Computed values

PET-OMAD-S (machine-learned potential) predicts that tetragonal Zn2RuHf3 in No. 123 has a C44 of 76.06 GPa, an isotropic Poisson ratio (VRH) of 0.319, a polycrystalline P-wave velocity of 4.100 km s⁻¹, a speed of sound (shear waves, polycrystal) of 2.114 km s⁻¹ and a Debye temperature ΘD from the average sound velocity of 273.2 K.
GAM predicts that rhombohedral ordered InP0.25As0.25Sb0.5 in No. 160 has a C44 of 20.13 GPa, an isotropic Poisson ratio (VRH) of 0.249, an empirically predicted hardness HV of 3.292 GPa, a polycrystalline P-wave velocity of 3.607 km s⁻¹, a speed of sound (shear waves, polycrystal) of 2.084 km s⁻¹ and a Debye temperature ΘD from the average sound velocity of 213.8 K.
DFT (PBEsol) predicts that In2SnS in I-42d has a C44 of 22.94 GPa, an isotropic Poisson ratio (VRH) of 0.332, a polycrystalline P-wave velocity of 3.511 km s⁻¹, a speed of sound (shear waves, polycrystal) of 1.761 km s⁻¹ and a Debye temperature ΘD from the average sound velocity of 188.1 K.
MACE-MPA-0 (machine-learned potential) predicts that tetragonal NiSrGe in No. 129 has a C44 of 26.83 GPa, an isotropic Poisson ratio (VRH) of 0.260, a polycrystalline P-wave velocity of 3.645 km s⁻¹, a speed of sound (shear waves, polycrystal) of 2.076 km s⁻¹ and a Debye temperature ΘD from the average sound velocity of 242.9 K.
PET-MAD-S 1.6 (machine-learned potential) gives trigonal HgLiNaF6 in No. 149 a C44 of 17.30 GPa, an isotropic Poisson ratio (VRH) of 0.319, a polycrystalline P-wave velocity of 3.279 km s⁻¹, a speed of sound (shear waves, polycrystal) of 1.690 km s⁻¹ and a Debye temperature ΘD from the average sound velocity of 237.6 K.
GAM gives tetragonal Ru2ZrGe in No. 123 a C44 of 130.0 GPa, an isotropic Poisson ratio (VRH) of 0.251, a polycrystalline P-wave velocity of 5.980 km s⁻¹, a speed of sound (shear waves, polycrystal) of 3.447 km s⁻¹ and a Debye temperature ΘD from the average sound velocity of 458.7 K.
MACE-MPA-0 (machine-learned potential) predicts that tetragonal HfTiCN in No. 99 has a C44 of 155.1 GPa, an isotropic Poisson ratio (VRH) of 0.232, a polycrystalline P-wave velocity of 7.297 km s⁻¹, a speed of sound (shear waves, polycrystal) of 4.309 km s⁻¹ and a Debye temperature ΘD from the average sound velocity of 636.5 K. When HfTiCN (alloy, Fm-3m) is measured, the Poisson's ratio is 0.21 (sound velocity).
PET-MAD-S 1.6 (machine-learned potential) gives trigonal ZnNaRbF6 in No. 149 a C44 of 11.44 GPa, an isotropic Poisson ratio (VRH) of 0.337, a polycrystalline P-wave velocity of 3.338 km s⁻¹, a speed of sound (shear waves, polycrystal) of 1.653 km s⁻¹ and a Debye temperature ΘD from the average sound velocity of 212.3 K.
DFT (PBEsol) gives tetragonal Ga2AgAsSe2 in No. 119 a C44 of 29.82 GPa, an isotropic Poisson ratio (VRH) of 0.327, a polycrystalline P-wave velocity of 4.130 km s⁻¹, a speed of sound (shear waves, polycrystal) of 2.093 km s⁻¹ and a Debye temperature ΘD from the average sound velocity of 242.7 K.
Stillinger-Weber (force field) predicts that rhombohedral ordered Cd0.25Hg0.75S0.75Se0.25 in No. 160 has a C44 of 23.21 GPa, an isotropic Poisson ratio (VRH) of 0.316, a polycrystalline P-wave velocity of 3.677 km s⁻¹, a speed of sound (shear waves, polycrystal) of 1.909 km s⁻¹ and a Debye temperature ΘD from the average sound velocity of 215.3 K.
PET-OMAD-S (machine-learned potential) gives tetragonal GaYN2 in No. 115 a C44 of 15.97 GPa, an isotropic Poisson ratio (VRH) of 0.392, a polycrystalline P-wave velocity of 5.763 km s⁻¹, a speed of sound (shear waves, polycrystal) of 2.433 km s⁻¹ and a Debye temperature ΘD from the average sound velocity of 336.5 K.
PET-OMat-S (machine-learned potential) gives rhombohedral CoSrF6 in No. 166 a C44 of 19.90 GPa, an isotropic Poisson ratio (VRH) of 0.361, a polycrystalline P-wave velocity of 4.098 km s⁻¹, a speed of sound (shear waves, polycrystal) of 1.913 km s⁻¹ and a Debye temperature ΘD from the average sound velocity of 274.2 K.
PET-OMat-S (machine-learned potential) predicts that tetragonal PtIr2Zr in No. 123 has a C44 of 184.3 GPa, an isotropic Poisson ratio (VRH) of 0.245, a polycrystalline P-wave velocity of 5.066 km s⁻¹, a speed of sound (shear waves, polycrystal) of 2.945 km s⁻¹ and a Debye temperature ΘD from the average sound velocity of 386.6 K.
PET-MAD-S 1.6 (machine-learned potential) gives tetragonal AuNb2Ti3 in No. 123 a C44 of 45.11 GPa and an isotropic Poisson ratio (VRH) of 0.396.
PET-OMAD-S (machine-learned potential) gives tetragonal Zn3ScY2 in No. 123 a C44 of 47.21 GPa, an isotropic Poisson ratio (VRH) of 0.281, a polycrystalline P-wave velocity of 4.360 km s⁻¹, a speed of sound (shear waves, polycrystal) of 2.407 km s⁻¹ and a Debye temperature ΘD from the average sound velocity of 291.9 K.
EAM (force field) predicts that TiCuAl2 in P4/mmm (remark: doubtful: it relaxed to a cell whose proportions differ from the given one's by over 8%) has a C44 of 47.17 GPa, an isotropic Poisson ratio (VRH) of 0.303, a polycrystalline P-wave velocity of 5.382 km s⁻¹, a speed of sound (shear waves, polycrystal) of 2.862 km s⁻¹ and a Debye temperature ΘD from the average sound velocity of 379.4 K.
HSE06 hybrid DFT predicts that cubic NiPdScMg in No. 216 has a C44 of 45.78 GPa, an isotropic Poisson ratio (VRH) of 0.363, a polycrystalline P-wave velocity of 4.905 km s⁻¹, a speed of sound (shear waves, polycrystal) of 2.274 km s⁻¹ and a Debye temperature ΘD from the average sound velocity of 302.8 K.
PET-MAD-S 1.6 (machine-learned potential) gives tetragonal ordered NbW0.5Mo0.5 in No. 99 a C44 of 50.99 GPa, an isotropic Poisson ratio (VRH) of 0.330, a polycrystalline P-wave velocity of 4.527 km s⁻¹, a speed of sound (shear waves, polycrystal) of 2.281 km s⁻¹ and a Debye temperature ΘD from the average sound velocity of 296.4 K.
EAM (force field) gives Ta4Mo in R-3m a C44 of 69.88 GPa, an isotropic Poisson ratio (VRH) of 0.330, a polycrystalline P-wave velocity of 4.436 km s⁻¹, a speed of sound (shear waves, polycrystal) of 2.232 km s⁻¹ and a Debye temperature ΘD from the average sound velocity of 287.2 K.
DFT (PBEsol) gives tetragonal Sn2HgBeAs4 in No. 121 a C44 of 41.25 GPa, an isotropic Poisson ratio (VRH) of 0.279, a polycrystalline P-wave velocity of 4.072 km s⁻¹, a speed of sound (shear waves, polycrystal) of 2.255 km s⁻¹ and a Debye temperature ΘD from the average sound velocity of 256.8 K.
DFT (PBEsol) gives cubic AlYLaZn in No. 216 a C44 of 49.78 GPa, an isotropic Poisson ratio (VRH) of 0.259, a polycrystalline P-wave velocity of 4.350 km s⁻¹, a speed of sound (shear waves, polycrystal) of 2.481 km s⁻¹ and a Debye temperature ΘD from the average sound velocity of 283.4 K.
MACE-MPA-0 (machine-learned potential) predicts that trigonal ordered Hf0.5Ti1.5Al in No. 164 has a C44 of 77.51 GPa, an isotropic Poisson ratio (VRH) of 0.250, a polycrystalline P-wave velocity of 6.416 km s⁻¹, a speed of sound (shear waves, polycrystal) of 3.704 km s⁻¹ and a Debye temperature ΘD from the average sound velocity of 473.0 K.
SevenNet-l3i5 (machine-learned potential) gives ZrWCoSi2 in I-4m2 a C44 of 55.18 GPa, an isotropic Poisson ratio (VRH) of 0.430, a polycrystalline P-wave velocity of 5.098 km s⁻¹, a speed of sound (shear waves, polycrystal) of 1.786 km s⁻¹ and a Debye temperature ΘD from the average sound velocity of 242.5 K.
PET-OMat-S (machine-learned potential) gives Mn4SSeTe2 in R3m a C44 of 8.80 GPa, an isotropic Poisson ratio (VRH) of 0.360, a polycrystalline P-wave velocity of 3.370 km s⁻¹, a speed of sound (shear waves, polycrystal) of 1.575 km s⁻¹ and a Debye temperature ΘD from the average sound velocity of 174.7 K.
PET-OMat-S (machine-learned potential) gives rhombohedral PdCoSi4 in No. 166 a C44 of 49.46 GPa, an isotropic Poisson ratio (VRH) of 0.357, a polycrystalline P-wave velocity of 6.108 km s⁻¹, a speed of sound (shear waves, polycrystal) of 2.881 km s⁻¹ and a Debye temperature ΘD from the average sound velocity of 396.7 K.
DFT (PBEsol) gives CaZnC2N4 in R-3m (1 + 1 superlattice) a C44 of 6.96 GPa, an isotropic Poisson ratio (VRH) of 0.420, a polycrystalline P-wave velocity of 6.060 km s⁻¹, a speed of sound (shear waves, polycrystal) of 2.249 km s⁻¹ and a Debye temperature ΘD from the average sound velocity of 329.6 K.
PET-OMAD-S (machine-learned potential) predicts that hexagonal ZrYB4 in No. 191 has a C44 of 179.7 GPa, an isotropic Poisson ratio (VRH) of 0.161, a polycrystalline P-wave velocity of 8.631 km s⁻¹, a speed of sound (shear waves, polycrystal) of 5.487 km s⁻¹ and a Debye temperature ΘD from the average sound velocity of 810.4 K.
PET-MAD-S 1.6+D3(BJ) (machine-learned potential) predicts that Al2BP2As in P3m1 has a C44 of 54.40 GPa, an isotropic Poisson ratio (VRH) of 0.236, an empirically predicted hardness HV of 9.184 GPa, a polycrystalline P-wave velocity of 7.550 km s⁻¹, a speed of sound (shear waves, polycrystal) of 4.440 km s⁻¹ and a Debye temperature ΘD from the average sound velocity of 558.1 K.
PET-MAD-S 1.6 (machine-learned potential) predicts that trigonal Al3As2Sb in No. 156 has a C44 of 31.72 GPa, an isotropic Poisson ratio (VRH) of 0.262, an empirically predicted hardness HV of 5.215 GPa, a polycrystalline P-wave velocity of 5.241 km s⁻¹, a speed of sound (shear waves, polycrystal) of 2.977 km s⁻¹ and a Debye temperature ΘD from the average sound velocity of 336.8 K.
PET-OMat-S (machine-learned potential) gives hexagonal BaSrNI in No. 187 a C44 of 18.77 GPa, an isotropic Poisson ratio (VRH) of 0.270, a polycrystalline P-wave velocity of 3.562 km s⁻¹, a speed of sound (shear waves, polycrystal) of 1.998 km s⁻¹ and a Debye temperature ΘD from the average sound velocity of 212.9 K.
DFT (PBEsol) predicts that hexagonal KBC in No. 194 has a C44 of 51.01 GPa, an isotropic Poisson ratio (VRH) of 0.180, a polycrystalline P-wave velocity of 9.282 km s⁻¹, a speed of sound (shear waves, polycrystal) of 5.798 km s⁻¹ and a Debye temperature ΘD from the average sound velocity of 847.9 K.
HSE06 hybrid DFT predicts that cubic Sn2Rh in No. 225 has a C44 of 31.75 GPa, an isotropic Poisson ratio (VRH) of 0.368, a polycrystalline P-wave velocity of 4.271 km s⁻¹, a speed of sound (shear waves, polycrystal) of 1.950 km s⁻¹ and a Debye temperature ΘD from the average sound velocity of 237.2 K.